Within revPBE, a Bi-on-Sb substitution in beta-AgMgSb (space group P4/nmm) (1 in every 8 substituted) is found to have a density of states within about 0.4 eV of the Fermi level of 0.303 states/eV per atom.

Within HSE06+D3(BJ), the (0001) surface of In2S3 (space group R-3c) (11.7 Å film) is found to have an electron affinity of 5.69 eV.

A neutral H interstitial in ScGaAl2N4 (space group Pm) (under +3% of biaxial strain in the (010) plane ({11-20} on the underlying hexagonal axes), 32-atom cell) was studied in DFT (PBEsol), where its net spin moment of the cell equals 0.926 μB and its largest spin moment on one atom equals 0.193 μB.

Within DFT (PBEsol), a wurtzite gallium(III) arsenide(10-10) slab (space group P6_3mc) (17.5 Å thick layer) is found to have an ionization energy of 4.90 eV. As measured, GaAs (F-43m) has an ionisation energy of 5.5 eV (photoemission threshold).

orthorhombic NbO4Ru (space group F222) was studied in r2SCAN meta-GGA, where its magnetic moment equals 0.16 μB per atom.

Within DFT (PBEsol), rhombohedral Cr3Cu2S8Ti (space group R-3m) is found to have a calculated band gap of 0.00 eV.

Li substituting for Cd in CdHgTe2 (space group P-4m2) (1 in 8) was studied in r2SCAN meta-GGA (remark: doubtful), where its substitution energy equals -0.27 eV.

Within PBE+D3(BJ), hexagonal GaN3Sr3 (space group P6_3/m) is found to have a calculated band gap of 0.61 eV.

Within MACE-MPA-0 (machine-learned potential), a neutral vacancy on the N sublattice (site 1 of 8) in monoclinic ordered Si0.5Ge2.5N4 (space group Pm) (28-site supercell, all Δμ = 0 relative to the elemental phases) is found to have a formation energy of 2.01 eV.

N substituting for O in MnIn2O4 (space group I41/amd) (1 in 16) was studied in DFT (PBE), where its net spin moment of the cell equals 1 μB and its largest spin moment on one atom equals 3.978 μB.

rock-salt lead(II) selenide (space group Fm-3m) was studied in PET-OMat-S (machine-learned potential), where its volume equals 30.0 Å³ per atom. As measured, PbSe (Fm-3m) has a volume of 28.71 Å³/atom (diffraction).

Within DFT (PBE), the (11-20) surface of MgSnN2 (space group P3m1) (5.2 Å film) is found to have a mean distance to the nearest neighbour of 2.021 Å, a distance between the film's outermost nuclei of 3.499 Å and a shortest distance between two atoms of 1.967 Å.

2H-silver cobaltite was studied in DFT (PBEsol), where its calculated widest gap near the Fermi level equals 0.277 eV and its calculated gap between filled and empty levels equals 0.277 eV.

GdZnSi (space group P-6m2) was studied in DFT (PBEsol), where its density of states within about 0.2 eV of the Fermi level equals 0.472 states/eV per atom, its mean Fermi velocity equals 4.714 10⁵ m/s, its spin polarisation near the Fermi level equals -21.17 % and its largest spin moment on one atom equals 6.869 μB.

Within DFT (PBE), sphalerite-type cadmium(II) telluride is found to have a volume of 36.8 Å³ per atom. In the lab, it shows a volume of 34.01 Å³/atom (diffraction).

Within DFT (PBEsol), tetragonal AgAuCa2Sb4 (space group P-4m2) is found to have a density of states within about 0.4 eV of the Fermi level of 0.492 states/eV per atom.